Calculated properties

Task: estimate the r2SCAN+SOC result for TlSrBaRbI₆ (R3).
Answer: volume 51.7 Å³ per atom

Task: estimate the DFT-LDA result for VTiS3Se (P3m1) (remark: doubtful).
Answer: volume 17.0 Å³ per atom

Task: estimate the vdW-DF3-opt2 result for gallium nitride (P4₂/mnm).
Answer: volume 12.1 Å³ per atom
When GaN (P63mc) is measured, the volume is 11.52 Å³/atom (diffraction).

Q: What does DFT (PBEsol) give for MgSn2S3 (I4/mmm)?
A: The volume is 22.2 Å³ per atom.